Calculated properties

r2SCAN meta-GGA predicts that Er2CdS4 in Fd-3m has a mean atomic volume of 25 Å3/atom. In experiments on it, the volume is 24.42 Å³/atom (diffraction). r2SCAN+rVV10 gives CsLaTe$_{3}$Zn in Cmcm a mean atomic volume of 38 Å3/atom. In experiments on CsLaTe3Zn (Cmcm), the volume is 37.97 Å³/atom (153 K, diffraction).